Calculated properties

When K2Rh2Se3S (Cm) is calculated with rVV10 (remark: doubtful: it includes the strain energy of another functional's geometry), the formation energy is -0.73 eV/atom. We ran r²SCAN on V_P^{0} (site 6 of 6) in TaWMoP3 (Pmm2) (48-atom cell, chemical potentials of the pure elements) and found that its formation energy is 3.69 eV. We ran rVV10 on a free-standing 2D crystal of MoVS3Se (Pm) (2-layer slab) (remark: doubtful) and found that its work function is 5.74 eV. When W_V in cubic zirconium vanadate (Pa-3) (1 out of 8) is calculated with HSE06 (remark: doubtful), the net spin moment of the cell is 1 μB. We ran B3PW91 on a neutral In-on-Na antisite in KNaIn2I4 (P2/m) (32-atom cell) and found that its theoretical widest gap near the Fermi level is 3.265 eV and its theoretical gap between filled and empty levels is 3.265 eV. We ran r²SCAN on V_Sb^{0} (site 5 of 5) in InGa5AsSb5 (P3m1) (36-atom supercell) and found that its mean outward shift of the defect site's first shell of neighbours is -0.361 Å and its largest shift of a host atom is 0.577 Å. When the In2Al3P5(11-20) surface (R3m) (4.0-Å-thick slab) is calculated with revTPSS (remark: doubtful: it includes the strain energy of another functional's geometry), the surface energy is 0.60 J/m2. We ran SOGGA on a (101) thin film of Ta5Nb2 (~10 Å thick ({710} of the parent cubic lattice)) and found that its density of states within about 0.2 eV of the Fermi level is 1.061 states/eV per atom. We ran r²SCAN on V3GaN (Cmcm) and found that its lattice constant a is 2.961 Å, its lattice constant b is 10.14 Å and its lattice constant c is 7.828 Å. When BaSr2Pd2 (Cmc2_1) is calculated with mBEEF, the density of states within about 0.2 eV of the Fermi level is 0.467 states/eV per atom. When UPb2TeO8 (P2_1/c) is calculated with LDA+U, the volume is 14.3 Å³/atom. In experiments on UPb2TeO8 (P21/c), the volume is 14.77 Å³/atom (296 K, diffraction). We ran HSE06 on V_P^{0} in InGa3P2Sb2 (P-4m2) (32-atom cell, chemical potentials of the pure elements) (remark: doubtful: it includes the strain energy of another functional's geometry) and found that its formation energy is 3.11 eV. When the CaRh2Ge2(100) surface (I4/mmm) (8.2-Å-thick slab) is calculated with HSE06 (remark: doubtful: it includes the strain energy of another functional's geometry), the surface energy is 1.52 J/m2. When SrCaLa2Ag2Te6 (Pm) is calculated with r²SCANh (remark: doubtful: it includes the strain energy of another functional's geometry), the energy of mixing from CaLaAgTe3 and SrLaAgTe3 in the P21/m structure is 2.619 meV/atom. We ran r²SCAN on NdNi2Sb2 (P4/nmm) and found that its density of states within about 0.2 eV of the Fermi level is 1.397 states/eV per atom, its spin polarisation near the Fermi level is 66.39 % and its largest spin moment on one atom is 2.998 μB. When a neutral Br vacancy in a sheet of H3OBr (35-atom cell) is calculated with MS-B86bl (remark: doubtful), the ionization energy is 4.07 eV. When La_Y in Y3BiO6 (R-3) (1 out of 12) is calculated with HSE06, the theoretical widest gap near the Fermi level is 3.790 eV and the theoretical gap between filled and empty levels is 3.790 eV. When Ge_Si in YbOs2Si2 (I4/mmm) (1 out of 10) is calculated with r²SCAN, the lattice constant a is 4.181 Å, the lattice constant c is 9.615 Å, the mean distance from the doped site to its 5 nearest neighbours is 2.464 Å and the change in volume per atom is 0.572 %. We ran N12 on Ta_Ag in φ-AgIn2 (I4/mcm) (1 out of 8) and found that its density of states within about 0.4 eV of the Fermi level is 0.470 states/eV per atom. We ran r²SCAN on the pyrite-type iron ditelluride(001) surface (6.2-Å-thick slab) and found that its surface energy is 0.71 J/m2. We ran r²SCAN on Bi_Zn (6-fold site) in ordered inverse spinel zinc orthotitanate (1 out of 8) and found that its net spin moment of the cell is 1 μB and its largest spin moment on one atom is 0.413 μB. We ran GGA-PBEsol on Ba5Co5O14 (P-3m1) and found that its formation energy is -1.89 eV/atom. When InAl2GaP3As (Pm) is calculated with GFN1-xTB (tight binding), the transverse speed of sound in a polycrystal is 2.887 km/s and the elastic Debye temperature is 339.0 K. We ran r²SCAN on the BeZnTe2(010) surface (Cm) (8.2-Å-thick slab) and found that its theoretical band gap is 2.36 eV. We ran GGA-PBEsol on the Fr2Na3I5(010) surface (C2/m) (4.9-Å-thick slab) and found that its ionization energy is 5.33 eV. We ran HSE06 on a neutral Ge vacancy in YGaGe (P3m1) (24-atom cell, from the pure elements) (remark: doubtful: it includes the strain energy of another functional's geometry) and found that its formation energy is 0.63 eV. When Ta_Nb (14-fold site) in Ti2Nb5Mo (I4/mmm) (1 out of 20) is calculated with rev-vdW-DF2 (remark: doubtful: it includes the strain energy of another functional's geometry), the substitution energy is 0.00 eV. When a (11-20) thin film of Sc4Pt2CuZn (≈9-Å-thick layer, film plane {110} in the underlying cubic frame, outermost Cu exchanged for Au) is calculated with HSE12s, the theoretical band gap is 0.00 eV. We ran PET-OMat-S (machine-learned potential) on Ti3Se (Pm-3n) and found that its formation energy is -0.41 eV/atom. We ran PET-OMAD-S (machine-learned potential) on Hf_Nb in A15 niobium-tin (1 out of 24) and found that its substitution energy is -0.08 eV. We ran GGA-PBEsol on Cd substituting for Mg in SrMgTiPt2 (I-4m2) (1 in 5) and found that its substitution energy is 0.61 eV. We ran HSE12s on Co_Mn in Mn2Fe4PdNi5 (P2/m) (1 out of 4) and found that its density of states within about 0.4 eV of the Fermi level is 0.290 states/eV per atom, its spin polarisation near the Fermi level is -40.62 %, its net spin moment of the cell is 48.42 μB and its largest spin moment on one atom is 4.048 μB.